compound, symmetry, case, theory, result, experiment
HfFeNiSi2, I-4m2, -0.8% uniaxial strain along [001], r²SCAN+SOC, "density of states N(E) averaged over approximately EF ± 0.2 eV 0.492 states/eV per atom; E(ε) − E(0) 0.846 meV/atom; uniaxial stress (+ tensile, − compressive) -2.246 GPa", -
rhombohedral Ti₃Mg₂, "R3̄m, no. 166", -, vdW-DF-C09, density of states N(E) averaged over approximately EF ± 0.2 eV 1.294 states/eV per atom; spin polarization near the Fermi level -1.39 %; largest single-site spin moment (m_max) 0.874 Bohr magnetons, -
tetragonal CaMgIn, "P4/nmm, no. 129", pressure: 4 GPa, DFT (LDA), density of states N(E) averaged over approximately EF ± 0.2 eV 0.395 states/eV per atom, -
orthorhombic WP₂, -, "(100) biaxial strain, ε∥ = +2%, ε⊥ = 0", DFT (r2SCAN), density of states N(E) averaged over approximately EF ± 0.2 eV 0.163 states/eV per atom; E(ε) − E(0) 17.62 meV/atom; half-trace of the in-plane stress tensor (compression negative) 9.107 GPa, -
rhombohedral LiCaRuGa₃, "R3m, no. 160", -, DFT (r2SCAN), density of states N(E) averaged over approximately EF ± 0.2 eV 0.580 states/eV per atom, -
cubic NbV₂, "Fd3̄m, no. 227", -, r²SCAN+rVV10, density of states N(E) averaged over approximately EF ± 0.2 eV 1.496 states/eV per atom, -
CaCd3, Pm-3m, -, hybrid DFT (HSE06), density of states N(E) averaged over approximately EF ± 0.2 eV 0.481 states/eV per atom; Fermi velocity averaged over the Fermi surface 9.058 10⁵ m/s, -
tetragonal Au₂AgCu₂Sn, "P4̄m2, no. 115", -, hybrid DFT (HSE06), density of states N(E) averaged over approximately EF ± 0.2 eV 0.272 states/eV per atom, -
monoclinic Cu₂In, "C2/c, no. 15", (010) plane strained biaxially by +2.4%, MS-B86bl, density of states N(E) averaged over approximately EF ± 0.2 eV 0.278 states/eV per atom, -
tetragonal CaSc₂Ni₃, "P4/mmm, no. 123", -, TM, density of states N(E) averaged over approximately EF ± 0.2 eV 0.691 states/eV per atom, -
NbSe2, P63/mmc, -, DFT (r2SCAN), density of states N(E) averaged over approximately EF ± 0.2 eV 0.643 states/eV per atom; polarization-averaged intraband plasma energy 3.716 eV; ab-plane unscreened plasma frequency 4.414 eV; Drude plasma energy ħω_p along the c axis 1.564 eV; ρ × λ (directional average) 16.92 10⁻¹⁶ Ω m²; basal-plane ρλ 12.59 10⁻¹⁶ Ω m², "plasma energy 1.21 eV (along c, conductivity sum rule to 8), plasma energy 2.71 eV (in the basal plane, conductivity sum rule to 8), plasma energy 1.21 eV (along c, from the integrated optical conductivity, on a single crystal)"
tetragonal HfNi₂Si₂, "I4/mmm, no. 139", -, AM05, density of states N(E) averaged over approximately EF ± 0.2 eV 0.522 states/eV per atom, -
tetragonal VIr₂Zn, "P4/mmm, no. 123", pressure: 4 GPa, DFT (PBEsol), density of states N(E) averaged over approximately EF ± 0.2 eV 0.738 states/eV per atom; Fermi velocity averaged over the Fermi surface 5.128 10⁵ m/s, -
tetragonal In₂PtAg, "P4/mmm, no. 123", -, DFT (PBEsol), density of states N(E) averaged over approximately EF ± 0.2 eV 0.284 states/eV per atom; polarization-averaged intraband plasma energy 6.697 eV; ab-plane unscreened plasma frequency 6.581 eV; Drude plasma energy ħω_p along the c axis 6.924 eV; ρ × λ (directional average) 12.47 10⁻¹⁶ Ω m²; basal-plane ρλ 13.04 10⁻¹⁶ Ω m², -
hexagonal V₄GaAlN₂, "P6̄m2, no. 187", -, DFT (r2SCAN), density of states N(E) averaged over approximately EF ± 0.2 eV 0.706 states/eV per atom, -
tetragonal TaNbMo₆, "P4/mmm, no. 123", (100) plane strained biaxially by +2%, DFT (LDA), density of states N(E) averaged over approximately EF ± 0.2 eV 0.513 states/eV per atom, -